According to PBEsol, a substitutional Mo impurity at the Hf site in HfTa<sub>2</sub>C<sub>3</sub> (I4/mmm, No. 139) (substituted fraction x = 1/5) has a density of states within about 0.4 eV of the Fermi energy of 0.306 states/eV per atom.
According to r2SCAN+D3(BJ), Si<sub>5</sub>C<sub>3</sub>Ge<sub>2</sub> (Cm, No. 8) has a density of states within about 0.4 eV of the Fermi energy of 0.097 states/eV per atom.
According to PBEsol, a substitutional Sn impurity at the Ge site (4-fold site) in BaHfGe<sub>2</sub>Cl (Cc, No. 9) (25% Sn substitution) has a density of states within about 0.4 eV of the Fermi energy of 0.441 states/eV per atom.
At the PBE+D3(BJ) level, Mo<sub>4</sub>STe<sub>7</sub> (Pm, No. 6) shows a density of states within about 0.4 eV of the Fermi energy of 0.361 states/eV per atom.
According to PBE, a substitutional Sn impurity at the Al site (5-fold site) in LaAgAl<sub>3</sub> (I4mm, No. 107) (substituted fraction x = 1/27) has a density of states within about 0.4 eV of the Fermi energy of 0.317 states/eV per atom.
At the SCAN level, a neutral Si vacancy (site 2 of 4) in CSi7 (P-4m2) (32-atom cell) (remark: doubtful) shows a density of states within about 0.4 eV of the Fermi energy of 0.137 states/eV per atom.
At the PBEsol level, a neutral C vacancy in ZrTiHf2C2N2 (P4/mmm) (32-atom cell) shows a density of states within about 0.4 eV of the Fermi energy of 0.287 states/eV per atom.
According to PBEsol, MgHfB<sub>4</sub> (Pmmm, No. 47) has a density of states within about 0.4 eV of the Fermi energy of 0.214 states/eV per atom, a G<sub>VRH</sub> of 189.0 GPa, an isotropic Young's modulus in the Voigt–Reuss–Hill (VRH) scheme of 434.9 GPa and a Poisson's ratio from the Hill-averaged bulk and shear moduli of 0.150.
At the PBEsol level, V<sub>3</sub>GeN (Cmcm, No. 63) shows a density of states within about 0.4 eV of the Fermi energy of 0.788 states/eV per atom.
Experiment gives SrRuO3 (Pnma) an ordered moment of 1.4 μB (for Ru, neutron powder diffraction). At the r2SCAN level, SrRuO3 (I4/mcm) shows a density of states within about 0.4 eV of the Fermi energy of 0.281 states/eV per atom, a spin polarization near E<sub>F</sub> of -75.26 % and a largest atomic spin magnetic moment of 1.114 Bohr magnetons.
At the PBE level, a neutral missing Al atom (site 4 of 4) in WPt<sub>6</sub>Al<sub>6</sub> (Cm, No. 8) (26-atom supercell) shows a density of states within about 0.4 eV of the Fermi energy of 0.412 states/eV per atom.
According to r2SCAN+SOC, fcc Ag (remark: doubtful) has a density of states within about 0.4 eV of the Fermi energy of 0.314 states/eV per atom.
According to PBEsol, a substitutional O impurity at the N site (next to 2 Hf and 4 Zr) in Hf<sub>4</sub>ZrN<sub>5</sub> (I4/mmm, No. 139) (20% O substitution) has a density of states within about 0.4 eV of the Fermi energy of 0.323 states/eV per atom.
At the r2SCAN level, A15 Mo<sub>3</sub>Ge (Pm-3n, No. 223) shows a density of states within about 0.4 eV of the Fermi energy of 0.481 states/eV per atom.
According to PBEsol, PdPt<sub>2</sub>Au<sub>2</sub>Ag (Amm2, No. 38) has a density of states within about 0.4 eV of the Fermi energy of 0.576 states/eV per atom and an E<sub>mix</sub> (ref. Pt<sub>3</sub>Au<sub>2</sub>Ag and Pd<sub>3</sub>Au<sub>2</sub>Ag, both Amm2) of 6.491 meV per atom.
At the revTPSS level, a neutral missing Al atom (site 2 of 3) in WAl<sub>5</sub> (P6<sub>3</sub>22, No. 182) (36-atom supercell) shows a density of states within about 0.4 eV of the Fermi energy of 0.265 states/eV per atom.